Q: What does LDA give for Zr2VAg (space group P4/mmm)?
A: The formation enthalpy is 0.00 eV/atom.

Task: estimate the r²SCAN result for HfNiCuAl (space group P-3m1, no. 164).
Answer: volume per atom 14.6 Å³ per atom

Task: estimate the BEEF-vdW result for Mg4CuPdGe2 (space group P-6m2, no. 187) (-1% axial strain in the [1-100] direction).
Answer: mean density of states in a window of roughly ±0.2 eV centred on E_F 0.375 states/eV per atom, E_strained − E_unstrained 0.320 meV per atom and σ (uniaxial, tension positive) -0.544 GPa

Task: estimate the MS0 result for NpCl3 (space group P6_3/m, no. 176) (+0.5% axial strain in the [0001] direction).
Answer: highest spin magnetic moment among all atomic sites 3.972 μB, E_strained − E_unstrained 0.083 meV per atom and σ (uniaxial, tension positive) 0.209 GPa

Task: estimate the r²SCAN result for Cd5Se4Te (space group I4/mmm).
Answer: mean density of states in a window of roughly ±0.2 eV centred on E_F 0.139 states/eV per atom

Q: What does MACE-MPA-0 (machine-learned potential) give for MnAl6Ge2 (space group P-62m) (on the lattice of MnAl6Si2)?
A: The shear modulus (VRH average) is 31.34 GPa, the Young's modulus (Voigt–Reuss–Hill average) is 86.28 GPa, the elastic tensor component C11 is 161.5 GPa, the elastic tensor component C12 is 94.50 GPa, the elastic tensor component C13 is 103.0 GPa and the elastic tensor component C33 is 128.5 GPa.

Q: What does r²SCAN give for corundum-type Mg4Ta2O9 (space group P-3c1, no. 165) (P-3c1 atomic arrangement with 67% mixed pairs) (remark: doubtful: it includes the strain energy of another functional's geometry)?
A: The total energy with respect to the P-3c1 configuration with 50% unlike-atom pairs is 60.35 meV per atom.

Q: What does PET-OMAD-S (machine-learned potential) give for W3Mo5 (space group Imm2) (remark: without LO-TO splitting)?
A: The top zone-centre optical mode is 254 cm-1.

Q: What does HSE06+D3 give for AuS2Cl (space group C2221) (+1% uniaxial strain along [100])?
A: The absorption edge at α = 10 μm⁻¹ is 1.985 eV, the reflectance (589 nm) is 37.32 %, the refractive index at 589 nm is 3.928, the 589 nm extinction coefficient is 0.885, the refractive index at 193 nm is 2.150 and the 193 nm extinction coefficient is 0.826.

Task: estimate the LDA result for α-TiAu.
Answer: volume per atom 16.1 Å³ per atom
When TiAu (Pm-3m) is measured, the volume is 17.23 Å³/atom (diffraction).

Task: estimate the PBEsol+DMFT result for Rh4AuMg3 (space group Cmmm, no. 65).
Answer: largest long-lived d-shell local moment in the paramagnetic state 0.140 μB, largest instantaneous d-shell magnetic moment 1.078 μB and quasiparticle mass renormalisation 1.255

Task: estimate the HSE06+D3(BJ) result for In3Te4 (space group R-3m, no. 166) (uniaxial strain ∥ [1-100]: +1.6%, transverse dimensions constant).
Answer: mean density of states in a window of roughly ±0.2 eV centred on E_F 0.186 states/eV per atom

Task: estimate the HSE result for Ti3InN (space group Pm-3m, no. 221) (+1% biaxial strain parallel to (001)).
Answer: calculated electronic band gap 0.00 eV

Q: What does PBEsol+DMFT give for TiBrI2 (space group Ama2, no. 40) (uniaxial strain ∥ [010]: +3%, transverse dimensions constant)?
A: The calculated electronic band gap is 0.00 eV.

Q: What does SevenNet-0 (machine-learned potential) give for Ba4PbO5 (space group I4)?
A: The volume per atom is 21.5 Å³ per atom.

Task: estimate the r²SCAN result for BaLiZnAl (space group R3m) (on the lattice of BaCuZnAl).
Answer: average distance from each atom to its closest neighbor 2.736 angstrom and average distance from the Li site to its 6 nearest neighbors 2.620 angstrom

Task: estimate the r²SCAN result for Cs2Li2HfS4 (space group C222, no. 21).
Answer: calculated minimum direct energy gap 3.860 eV

Q: What does GGA-PBEsol give for KS (space group P6_3/mmc, no. 194) (initialized in the NiAs-type phase)?
A: The mean density of states in a window of roughly ±0.2 eV centred on E_F is 1.016 states/eV per atom, the average band velocity magnitude at E_F is 3.098 10⁵ m/s and the E − E(P-62m) is 596.5 meV per atom.

Task: estimate the GGA-PBEsol result for Ag2ReF6 (space group P-3m1, no. 164) (remark: doubtful: the cell is unstable against strain in DFT).
Answer: elastic tensor component C11 78.04 GPa, elastic tensor component C12 53.04 GPa, elastic tensor component C13 43.91 GPa, elastic tensor component C33 67.12 GPa and elastic tensor component C44 -12.27 GPa

Task: estimate the r²SCAN result for MgCdPt3Si (space group R3m, no. 160).
Answer: volume per atom 16.3 Å³ per atom

Task: estimate the PET-OMat-S+D3(BJ) (machine-learned potential) result for KTlCdSiS4 (space group I222, no. 23).
Answer: lowest optical-branch frequency at the BZ center (negative for an imaginary mode) 35.91 cm-1

Task: estimate the PET-MAD-S 1.6 (machine-learned potential) result for ScSi2 (space group Cmcm, no. 63) (applied [010]–[100] shear of +4.5%).
Answer: E_strained − E_unstrained 10.50 meV per atom and tangential stress 4.357 GPa

Q: What does r²SCAN give for Pd6AuCu2Sn3 (space group Pmmm, no. 47) (-1.5% biaxial strain parallel to (010))?
A: The longest Cu–X distance (X = first-shell neighbor) is 2.850 angstrom and the ε_⊥ (normal to the (010) plane) is 2.122 %.

Task: estimate the GGA-PBE result for Ti3V3Ge5 (space group C2/m, no. 12).
Answer: volume per atom 15.0 Å³ per atom

Task: estimate the rVV10 result for Si2H2Cl4 (space group P2_1/c, no. 14) (remark: doubtful).
Answer: average electron effective mass 1.77 m_0

Q: What does HSEsol give for TiFePd2 (space group I4/mmm, no. 139)?
A: The volume per atom is 14.1 Å³ per atom.

Task: estimate the HSE06+D3(BJ) result for HfPtS4 (space group P-1, no. 2) (lattice fixed to that of HfPtSe4) (remark: doubtful: a control may not isolate what it is meant to, or may not be quite as described).
Answer: calculated minimum direct energy gap 1.915 eV

Q: What does r²SCAN+D3(BJ) give for C28H12F4N4O2S2 (space group P-1, no. 2) (pressurized to 1 GPa) (remark: doubtful: the cell isn't fully relaxed)?
A: The average electron effective mass is 1.59 m_0.

Task: estimate the DD-RSH-CAM result for C4H8N10O8 (space group P-1, no. 2) (pressurized to 3 GPa).
Answer: calculated minimum direct energy gap 5.364 eV

Task: estimate the r²SCAN result for Ni3Au2AgPb2 (space group Amm2).
Answer: mean density of states in a window of roughly ±0.2 eV centred on E_F 0.634 states/eV per atom

Task: estimate the HSE result for Pb2CSn (space group Ama2, no. 40) (+0.5% biaxial strain parallel to (001)).
Answer: mean density of states in a window of roughly ±0.2 eV centred on E_F 0.273 states/eV per atom

Task: estimate the HSE result for perovskite RbCaH3 (+1.6% biaxial strain parallel to (001)) (remark: doubtful).
Answer: hole effective mass m_h* harmonically averaged over directions 1.890 m_0